Computed values

hexagonal LaIr3B2 (lanthanum iridium boride) [P6/mmm, hexagonal] by r2SCAN+rVV10 -> volume per atom 13.8 Å^3/atom; vs experiment: volume = 13.82 Å³/atom (diffraction)
SiC: 4H-SiC with 3 Cl and 1 Si added, in charge state +2, structure 4fd6a9 by DFT-r2SCAN -> energy relative to the starting structure -5.37 eV
10^20.44 cm⁻³ Ga-doped germanium grown at a temperature of 900 °C by VASP (PBEsol) (remark: in holes, at the solubility limit) -> log₁₀(doping limit/cm⁻³) 20.96
trigonal Mg3Nb6O9F2 [P-3m1, trigonal] by DFT-r2SCAN -> bulk modulus B0 170 GPa
(0 1 1)-oriented orthorhombic ZrAsS surface [Immm, orthorhombic] by DFT-r2SCAN -> surface energy 0.59 J m⁻²
orthorhombic intermetallic Dy5Pd2In [P212121, orthorhombic] by DFT-r2SCAN -> crystallographic density Dx 9.16 g/cc, energy relative to competing phases 57 meV per atom, DOS(EF) 0.85 per eV per atom
monoclinic NaErCl4 (sodium erbium chloride) [P2/c, monoclinic] by DFT-r2SCAN -> crystallographic density Dx 3.42 g/cc, energy relative to competing phases -3 meV per atom
tetragonal intermetallic Ir5InGa4 [P4/mmm, tetragonal] by DFT-r2SCAN -> crystallographic density Dx 15.57 g/cc, cohesive energy of the solid 5.33 eV per atom, DOS(EF) 0.28 per eV per atom
tetragonal thorium nitride iodide [P4/nmm, tetragonal] by r2SCAN+rVV10 -> crystallographic density Dx 7.92 g/cc, energy relative to competing phases -370 meV per atom, cohesive energy of the solid 6.26 eV per atom
tetragonal intermetallic KHf8Os6Au4 [P4/mmm, tetragonal] by DFT-r2SCAN -> magnetization M 0.00 Bohr magnetons per atom
tetragonal LiCaH3 (lithium calcium hydride) [P4/mbm, tetragonal] by DFT-r2SCAN -> crystallographic density Dx 1.75 g/cc, energy relative to competing phases 30 meV per atom, cohesive energy of the solid 2.69 eV per atom
monoclinic Ac2(AsO3)(AsO4) [Pm, monoclinic] by DFT-r2SCAN -> volume per atom 14.8 Å^3/atom
K2ZnO2 [Ibam] by DD-RSH-CAM with spin-orbit coupling -> calculated minimum direct energy gap less the fundamental gap with the dielectric-dependent range-separated hybrid DD-RSH-CAM 0.00 eV
tetragonal Ba2Ca2GeSbF [I4mm, tetragonal] by DFT-r2SCAN -> volume per atom 30.0 Å^3/atom
Cu2O doped to 10^18 cm⁻³ with nitrogen and grown at 750 °C with the anion chemical potential a fraction 0.8 of the way from the anion-poor to the anion-rich limit by VASP (PBEsol with hybrid band edges) -> acceptor ionisation energy 0.512 eV, log₁₀ of the concentration of compensating charges in cm⁻³ 18.73
(0 1 0)-oriented orthorhombic Tl2CuPS4 surface [C222, orthorhombic] by HSE06, with the vacuum from r2SCAN+rVV10 -> ionization energy I from DFT-HSE06 4.30 eV, EA (HSE06, most stable surface) 2.57 eV
hexagonal intermetallic ThPd3 [P63/mmc, hexagonal] by DFT-r2SCAN -> crystallographic density Dx 12.32 g/cc, cohesive energy of the solid 5.49 eV per atom, DOS(EF) 0.296 per eV per atom
trigonal intermetallic Ni2Cu3Al6 [P-3m1, trigonal], H interstitial by DFT-r2SCAN -> binding energy of an extra hydrogen atom to the host lattice -0.83 eV, change in cell volume induced by one extra hydrogen atom 2.0 Å^3, change in total magnetization of the cell upon insertion of one H atom 0.00 μB
ThRu [Cmcm] by DFT-PBE -> crystallographic density Dx 12.28 g/cc, cohesive energy of the solid 7.03 eV per atom, DOS(EF) 0.63 per eV per atom
tetragonal KMg2InCl6 (potassium magnesium indium chloride) [P4/mmm, tetragonal] by DD-RSH-CAM with spin-orbit coupling -> calculated Eg 6.15 eV
hexagonal intermetallic ThAu2 [P6/mmm, hexagonal] by DFT-r2SCAN -> E_f -0.78 eV per atom
AlN: AlN with 1 C, 1 Sc and 3 H added, and 1 Al removed, structure b9e6d2 by our DFT code (PBEsol) -> energy relative to the starting structure -3.21 eV
tetragonal intermetallic Hf2Pd [I4/mmm, tetragonal] by r2SCAN+rVV10 -> crystallographic density Dx 13.47 g/cc, energy relative to competing phases -62 meV per atom, cohesive energy of the solid 6.46 eV per atom, DOS(EF) 0.56 per eV per atom
Sr–O pair in Al4Ga32N36 by HSE06 with charge correction, and PBE+U band edges corrected to HSE06 -> defect energy level relative to the valence band maximum 0.7160 eV, photoluminescence energy 2.30 eV
WS2 doped to 10^20.46 cm⁻³ with tantalum and grown at 900 °C with the anion chemical potential a fraction 0.45 of the way from the anion-poor to the anion-rich limit by HSE06 defect energies with mass action -> log10 of the free hole concentration p in cm⁻³ 20.46, log10 of the solid solubility limit in atoms/cm³ 20.60, μ − μ_sat -0.0921 eV
orthorhombic Zr2Ga2SiTe [Cmcm, orthorhombic] by r2SCAN+rVV10 -> crystallographic density Dx 6.78 g/cc, energy relative to competing phases 89 meV per atom, cohesive energy of the solid 4.93 eV per atom, DOS(EF) 0.49 per eV per atom
monoclinic InZrF7 (indium zirconium fluoride) [P21, monoclinic] by r2SCAN+rVV10 -> crystallographic density Dx 4.56 g/cc, energy relative to competing phases 60 meV per atom, cohesive energy of the solid 5.12 eV per atom
orthorhombic NaBa2H5 (sodium barium hydride) [Cccm, orthorhombic] by DFT-r2SCAN -> magnetization M 0.00 Bohr magnetons per atom
rhombohedral La2CoAlO6 (lanthanum cobalt aluminum oxide) [R-3, rhombohedral] by r2SCAN+U -> E_f -3.13 eV per atom
(11-20)-oriented hexagonal intermetallic CePa2 surface [P6/mmm, hexagonal] by DFT-PBE -> surface energy 1.14 J m⁻²
CsPt2Pb [P63/mmc], (0001) surface by r2SCAN+rVV10 -> work function φ 1.64 eV
tetragonal Sr2MnO4 (strontium manganese oxide) [I4/mmm, tetragonal] by r2SCAN+U -> maximum local magnetic moment 2.55 μB, saturation magnetisation μ_0M_s 0.00 T, energy by which FM order is favored over the best competing order -57 meV per magnetic atom; vs experiment: ordered moment = 2.42 μB (K2NiF4 type, for Mn, along c, neutron diffraction)